{"compound": "Mn2NiSn", "space_group": "F-43m, cubic", "method": "r2SCAN", "magnetic moment per atom [μB/atom]": 0.08, "lab value": "Mn2NiSn (alloy, Fm-3m): saturation moment per atom 0.7 μB (3 K, SQUID M(H) extrapolated from 7 T to zero field)"}